crystal, space group, system, functional, remark, result, experiment
Ru₂NiSi₆, #71, "(100) face, 7.7-Å-thick slab", PBE, -, average DOS within approximately ±0.2 eV of the Fermi level 0.414 states/eV per atom, -
SiC₂, #164, "(11-20) face, 5.8-Å-thick slab", non-SCC DFTB (tight binding), -, γ_surf 1.47 J/m^2, -
Mg₂SnS₃, #164, -, PET-OMat-S (machine-learned potential), -, formation energy -1.04 eV/atom, -
cubic Ag₂O, -, "(111) face, 8.1-Å-thick slab", WC, -, E_vac − E_VBM 5.14 eV, -
PtHgSn, #216, "Zn on the Pt site, substituted fraction x = 1/8", PBEsol, -, average DOS within approximately ±0.4 eV of the Fermi level 0.390 states/eV per atom, -
MgCu2-type ZrV₂, -, "Ti on the Zr site, substituted fraction x = 1/8", r2SCAN, -, average DOS within approximately ±0.4 eV of the Fermi level 1.868 states/eV per atom, -
ZrSiO₄, #216, "(110) face, 8.8-Å-thick slab", PBE, -, electron affinity χ 4.80 eV, -
FeCoPt, P3m1, "(11-20) surface, 4.0 Å film", PBEsol, -, net magnetic moment μ 1.71 μB/atom, -
ordered K₀.₅Na₂.₅SbO₄, #3, -, PBE, doubtful: it includes the strain energy of another functional's geometry, formation energy -1.53 eV/atom, -
corundum V₂O₃, #167, -, PBEsol, -, highest spin magnetic moment among all atomic sites 0.806 μB, ordered moment = 1.2 μB (for V)
InSbSeTe₂, #160, "freestanding sheet, 1L", vdW-DF-C09, -, formation energy -0.19 eV/atom, -
NbRu₃Al₂, #65, "neutral Nb antisite on the Ru site (14-fold site), cell size N_atoms = 24", rev-vdW-DF2, -, average DOS within approximately ±0.4 eV of the Fermi level 0.377 states/eV per atom, -
MoGeSi, #107, "(110) face, 6.9-Å-thick slab", PBEsol, -, work function 4.29 eV, -
B2 CoFe, #221, -, PBEsol, -, average DOS within approximately ±0.2 eV of the Fermi level 0.732 states/eV per atom; mean Fermi speed 3.814 10⁵ m/s; spin polarization around the Fermi energy -56.70 %; highest spin magnetic moment among all atomic sites 2.746 μB, "ordered moment = 3.05 μB (ordered CsCl type, for Fe, approximate)"
Bi₂Te₃, #166, -, GLLB-SC, -, theoretical band gap 0.61 eV, "band gap = 0.15 eV (rhombohedral tetradymite, spectroscopy)"
Nb₆BiSb, #200, -, LDA (VWN), -, theoretical band gap 0.00 eV, -